Simulation summary

1. montroydite (HgO) in #62: r2SCAN+D3(BJ) average volume per atom 16.2 Å3/atom; vs lab value: volume = 16.07 Å³/atom (diffraction)
2. ordered YZn<sub>0.5</sub>Mg<sub>0.5</sub> in #123: PET-OMAD-S (machine-learned potential) average volume per atom 24.1 Å3/atom